formula & symmetry & system & measured & functional & remark & computed smallest direct gap [eV] \\
\hline
kesterite CZTS & - & - & - & r²SCANh & - & 1.22 \\
LiBO2 & P21/c & - & optical gap 7.56 eV (vacuum-UV transmission cutoff) & LDA & - & 6.00 \\
wurtzite-stannite Li2CdGeS4 & - & - & band gap 3.05 eV (powder, diffuse reflectance) & HSE06 & - & 3.49 \\
chalcopyrite ZnGeAs2 & I-42d & on the r2SCAN structure & band gap 1.15 eV (chalcopyrite, 300 K) & r²SCANh & - & 1.08 \\
natisite-type Li2TiGeO5 & - & - & - & PBE0 & - & 6.68 \\
SrMn2As2 & P-3m1 & - & - & r²SCAN+D4 & - & 1.37 \\
jalpaite (Ag3CuS2) & - & - & optical gap 1.05 eV (jalpaite, I41/amd, optical reflectance) & MS2 & - & 0.28 \\
Ca5(BO3)3F & Cm, No. 8 & geometry: r2SCAN & - & evGW0 & - & 7.70 \\
perovskite lanthanum rhodate & - & - & band gap 1.6 eV & HSE06 & - & 2.17 \\
spinel cadmium chromite & Fd-3m, No. 227 & - & - & r²SCAN0 & - & 5.56 \\
Pb2NbO2(SeO3)2Cl & P21, No. 4 & geometry: r2SCAN & - & G₀W₀@r²SCAN & - & 4.46 \\
Ce3Pd3Bi4 & I-43d & - & - & vdW-DF-cx & - & 0.26 \\
BaCoF4 & Cmc21, No. 36 & - & - & HSEsol & - & 4.88 \\
delafossite silver gallium oxide & R-3m, No. 166 & - & AgGaO2 (β, cristobalite structure, Pna21): band gap 2.18 eV & PBE0 & - & 4.18 \\
dicalcium cuprate & Immm, No. 71 & - & - & r²SCAN0 & - & 5.12 \\
AgInTe2 & I-42d & on the r2SCAN+rVV10 structure & smallest direct gap 1.12 eV (300 K, absorption) & CAM-B3LYP & - & 3.22 \\
sodium telluride & Fm-3m, No. 225 & geometry optimized at the r²SCAN+rVV10 level & - & HSE06 with spin-orbit coupling & - & 2.67 \\
CaTi2O4-type magnesium chromite & - & - & MgCr2O4 (Fd-3m): band gap 3.1 eV (nanostructure) & HSE06+D3 & - & 4.24 \\
potassium sulfide & Fm-3m, No. 225 & geometry optimized at the r²SCAN+rVV10 level & - & HLE17 & - & 3.83 \\
hessite (silver telluride) & - & - & - & PBE0 & - & 0.56 \\
inverse spinel magnesium ferrite & Imma, No. 74 & structure from r2SCAN with a Hubbard U correction & - & G₀W₀@HSE06 & - & 4.12 \\
sulvanite (Cu3VS4) & - & - & - & HSE06+D3 & - & 2.42 \\
CaZn2P2 & P-3m1, No. 164 & geometry: r2SCAN & - & an optimally tuned hybrid with spin-orbit coupling & - & 1.89 \\
defect chalcopyrite ZnGa2Se4 & I-4 & - & band gap 2.47 eV (powder, 295 K, diffuse reflectance) & PBE0 & - & 3.13 \\
lead fluorobromide & P4/nmm, No. 129 & - & - & PBEsol & - & 2.46 \\
defect chalcopyrite HgIn2Te4 & I-4, No. 82 & geometry optimized at the r²SCAN+rVV10 level & band gap 0.86 eV & r²SCANh & - & 1.43 \\
Nd2Te3 & Pnma & - & Nd2Te3 (Th3P4 type, I-43d): band gap 0.6 eV & r²SCANh & 4f levels left out & 0.60 \\
rock salt calcium selenide & - & geometry optimized at the r²SCAN+rVV10 level & smallest direct gap 4.9 eV (NaCl type, single crystal, 2 K, direct gap at X point) & PBE0 & - & 4.71 \\
double perovskite barium gadolinium niobate & I4/m, No. 87 & - & - & PBE0 & - & 5.37 \\
Pb2Nb2O3(SeO3)4 & C2/c, No. 15 & geometry: r2SCAN & - & G₀W₀@r²SCAN, plus r²SCAN's shift by spin-orbit coupling & - & 4.62 \\
strontium hafnate & Pnma, No. 62 & - & SrHfO3 (Pnma): band gap 6.1 eV (film, spectroscopic ellipsometry) & revPBE+D3 & - & 4.28 \\
SnGeS3 & P21/c, No. 14 & - & band gap 2.23 eV & B3LYP & it relaxed far from the starting structure & 3.29 \\